Simulation summary

compound, symmetry, case, functional, result, expt.
MgHg2Te3, Cc, -, HSE, me* 0.08 mₑ, -
Ba2Au5Ge3, P-4m2, "neutral interstitial Ar atom (Ar(i)), 30-atom supercell", r²SCAN, density of states within about 0.4 eV of the Fermi energy 0.307 states/eV per atom, -
Ti2CSi, P6_3/mmc, "Si-site Ga (GaSi), substitution level 1/8", MACE-MPA-0 (machine-learned potential), ΔE_sub 0.10 eV, -
HfCo5, F-43m, "Ni substituting for Co (16-fold site), 1 in 20", GGA-PBEsol, ΔE_sub -0.07 eV, -
Mg5Pd6Sn, P2/m, "Pd-site Au (AuPd) (next to 7 Mg, 6 Pd and 1 Sn), substitution level 1/12", r2SCAN+D3(BJ)+SOC, density of states within about 0.4 eV of the Fermi energy 0.355 states/eV per atom, -
C40 CrSi2, P6222, "Li substituting for Si, 1 in 18", r2SCAN+rVV10, net μ_spin per cell 2.998 Bohr magnetons; largest atomic spin magnetic moment 0.704 Bohr magnetons, -
Fe5Co3PtNi (1 1 0) surface, P4mm, slab thickness = 7.7 Å, HSEsol, density of states within about 0.2 eV of the Fermi energy 0.147 states/eV per atom; spin polarization near the Fermi level 17.49 %; largest atomic spin magnetic moment 3.505 Bohr magnetons, -
orthorhombic inverse perovskite Sr3SiO, -, -, r2SCAN+D4, volume 25.5 A^3/atom, volume 25.54 Å³/atom (diffraction)